Computed values

Formula & Space group & Case & Theory & Remark & Ionization potential (IP) [eV] & measured \\
\hline
In2HfO5 & Cmcm & (001) surface plane, t_film = 16.1 Å & vdW-DF-cx & - & 6.02 & - \\
Fr2PdBr6 & Fm-3m & (111) surface, 6.2 Å film & BEEF-vdW & - & 6.28 & - \\
SrWO4 (strontium tungsten oxide) & - & thin (010)-oriented layer, thickness ≈ 12 Å, indices referred to the ordered cell, S substituted for the outermost O & DFT-PBEsol & - & 6.31 & - \\
TiRuO3 & P21/m & (110) surface plane, t_film = 10.8 Å & DFT-PBEsol & - & 4.90 & - \\
CsAuC2 & P4/mmm & (110) surface plane, t_film = 13.4 Å & HSEsol & - & 5.18 & - \\
NaAlSe2 & I4/mcm & (100) surface plane, t_film = 15.1 Å & optB86b-vdW & - & 6.21 & - \\
NaLiBe2P2 & P-3m1 & (11-20) surface plane, t_film = 3.6 Å & DFT-PBEsol & - & 4.25 & - \\
GaAl2BN4 & I-4 & (100) surface plane, t_film = 8.5 Å & r2SCAN+D3(BJ)-ATM & doubtful: a missing or small moment may come from starting with too little spin, or none & 5.96 & - \\
Ga3AlN2P2 & R3m & (11-20) surface, 7.0 Å film & r2SCAN+SOC & - & 5.52 & - \\
Cd2Hg2ZnTe5 & I-4m2 & (100) surface, 9.1 Å film & DFT-PBEsol & - & 5.03 & - \\
Ba2Ta2O7 & C2/m & (110) surface plane, t_film = 6.2 Å & DFT (LDA) & - & 6.27 & - \\
InAl2Sb3 & Cc & (010) surface plane, t_film = 13.3 Å & r2SCAN+D3(BJ) & - & 4.94 & - \\
Sc4C2SSe & P-6m2 & (11-20) surface, 6.9 Å film & DFT-HSE06 & - & 4.62 & - \\
ordered ZrS1.5Se0.5 & Pmn21 & freestanding sheet, 2-layer slab & r2SCAN+D3(BJ) & doubtful & 6.45 & ZrS1.5Se0.5 (alloy, P-3m1): ionisation energy 6.74 eV ((001) face, photoemission threshold) \\
Bi5SbS4Te5 & Cm & sheet, 2 layers & r2SCAN+D3(BJ) & doubtful & 5.80 & - \\
FeF2 (ferrous fluoride) & - & thin (001)-oriented layer, ~10 Å thick & HSE12s & not the ground state; doubtful: this k-mesh is coarse for a metal & 6.79 & - \\
KIrF6 (potassium hexafluoroiridate(V)) & - & thin (11-20)-oriented layer, thickness ≈ 8 Å, indices referred to the ordered cell, Br substituted for the outermost F & DFT-r2SCAN & doubtful: the cells may be in different spin or electronic states, so their differences needn't come from the stated change & 6.19 & - \\
Ba2MgB2S6 & C2/m & (100) surface, 9.9 Å film & HISS+SOC & - & 5.20 & - \\
ordered In0.8Al0.2P & I-4m2 & (100) surface plane, t_film = 6.1 Å & DFT-r2SCAN & - & 5.45 & - \\
FrCuO2 & Cmcm & (100) surface plane, t_film = 13.7 Å & DFT-HSE06 & - & 4.76 & - \\
tolovkite (IrSbS) & P213 & (001) surface, 12.1 Å film & TASK & - & 4.91 & - \\
RbAgF2 & R-3m & (10-10) surface plane, t_film = 3.5 Å & HSE03 & - & 5.61 & - \\
Lu2ZrO5 & Cmcm & (001) surface, 5.4 Å film & r2SCAN+D3(BJ) & - & 4.54 & - \\
SrSnS2 & Pmn21 & (010) surface plane, t_film = 11.8 Å & DFT-r2SCAN & - & 2.90 & - \\
LaBiO3 & R-3 & (10-11) surface plane, t_film = 10.2 Å & SCAN & - & 5.79 & - \\
Fr2TlAlF6 & Fm-3m & (110) surface plane, t_film = 9.6 Å & HISS & - & 7.75 & - \\
KBH4 & P42/nmc & (100) surface, 7.0 Å film & SG4 & - & 6.16 & - \\
Mg4SeTe3 & R3m & (11-20) surface, 11.2 Å film & DFT-PBEsol & - & 5.83 & - \\
AlSCl & P3m1 & freestanding sheet, 3-layer slab & HSE06+D3 & doubtful & 8.78 & - \\
BaCoTaO5 & C2/c & (010) surface plane, t_film = 9.5 Å & DFT-HSE06 & - & 6.25 & - \\
scheelite rubidium perrhenate & - & (001) surface plane, t_film = 16.2 Å & DFT-HSE06 & - & 8.69 & - \\
Al2SiS & I-42d & (110) surface plane, t_film = 3.9 Å & DFT-r2SCAN & - & 5.41 & - \\